DFT results

compound & space group & theory & result & expt. \\
\hline
Rb2CeCl6 & P-3m1 & DD-r²SCANH with spin-orbit coupling & offset of the lowest direct gap above the band gap computed with DD-r²SCANH 0.04 eV & - \\
cubic Hf$_{8}$Fe$_{4}$B & No. 227 & r2SCAN & calculated energy gap 0.00 eV & - \\
hexagonal TiNi$_{3}$Rh$_{3}$B$_{3}$ & No. 186 & r2SCAN & calculated energy gap 0.00 eV & - \\
triclinic Be$_{7}$B$_{40}$C & No. 1 & r2SCAN & calculated density 2.39 g/cc; energy relative to the most stable decomposition products 43 meV/atom; energy of cohesion 5.95 eV/atom & - \\
monoclinic Li$_{2}$AuF$_{5}$ & No. 12 & r2SCAN & volume per atom 14.5 Å3/atom & - \\
rhombohedral NaBO$_{2}$ & No. 167 & r²SCAN+rVV10 & bulk elastic modulus 58 GPa & - \\
VBr4 & Cmmm & r²SCAN+rVV10 & volume per atom 27.7 Å3/atom & - \\
rhombohedral CoOsF$_{6}$ & No. 148 & r²SCAN+U & largest atomic magnetic moment 2.62 Bohr magnetons; saturation magnetization 0.11 T; energy of the lowest non-ferromagnetic order relative to the ferromagnetic state -18 meV per magnetic atom & - \\
monoclinic FeCrO$_{2}$(OH)$_{2}$ & No. 14 & r²SCAN+rVV10 & largest atomic magnetic moment 3.84 Bohr magnetons; saturation magnetization 0.00 T; energy of the lowest non-ferromagnetic order relative to the ferromagnetic state -146 meV per magnetic atom & - \\
LiEuF3 & Pm-3m & r²SCAN+rVV10 & magnetic moment per atom 1.40 μB/atom & - \\
triclinic EuB$_{2}$O$_{2}$F$_{4}$ & No. 1 & r²SCAN+U, with Eu²⁺ and U = 5 eV & r2SCAN+U energy of the lowest unoccupied 4f state 13.1 eV; position of the highest occupied 4f level (r2SCAN+U) 2.2 eV & - \\
CaHfN2 & R-3m & r²SCAN+rVV10 & calculated density 7.94 g/cc; energy relative to the most stable decomposition products -195 meV/atom; energy of cohesion 6.51 eV/atom & - \\
orthorhombic MnTi$_{5}$Sb$_{2}$O$_{16}$ & No. 47 & r²SCAN+U & calculated density 5.05 g/cc; energy relative to the most stable decomposition products 25 meV/atom & - \\
orthorhombic Zr$_{2}$IBr$_{2}$Cl$_{3}$ & No. 38 & r2SCAN & magnetic moment per atom 0.00 μB/atom & - \\
trigonal LaFe$_{5}$O$_{12}$ & No. 162 & r2SCAN & magnetic moment per atom 0.00 μB/atom & - \\
orthorhombic Y$_{2}$NiOsC$_{4}$ & No. 25 & r2SCAN & calculated density 7.73 g/cc; energy relative to the most stable decomposition products 88 meV/atom; energy of cohesion 6.73 eV/atom; DOS at the Fermi level 0.32 per eV per atom & - \\
FeIrSbO6 & P-421m & r2SCAN & calculated smallest direct gap 0.45 eV & - \\
ZnSnN2 & Pmc21 & HSE06 & calculated smallest direct gap 1.30 eV & - \\
hexagonal VO & No. 194 & r²SCAN+U & magnetic moment per atom 0.00 μB/atom & - \\
orthorhombic ZrMn$_{6}$Ge$_{6}$ & No. 71 & r2SCAN & calculated density 7.69 g/cc; energy relative to the most stable decomposition products 21 meV/atom; energy of cohesion 3.98 eV/atom; DOS at the Fermi level 0.35 per eV per atom & - \\
triclinic Al$_{3}$BO$_{6}$ & No. 2 & HSE06 & calculated smallest direct gap 7.90 eV & - \\
Ta4CN3 & P-6m2 & r2SCAN & magnetic moment per atom 0.00 μB/atom & - \\
θ-Al$_{2}$O$_{3}$ & - & PBE & volume per atom 9.7 Å3/atom & volume 9.37 Å³/atom (diffraction) \\
cubic ZnSc$_{2}$S$_{4}$ & No. 227 & HSE06+D3 & calculated smallest direct gap 1.50 eV; calculated density 3.37 g/cc; energy relative to the most stable decomposition products -4 meV/atom & band gap 2.1 eV (powder, 300 K, optical) \\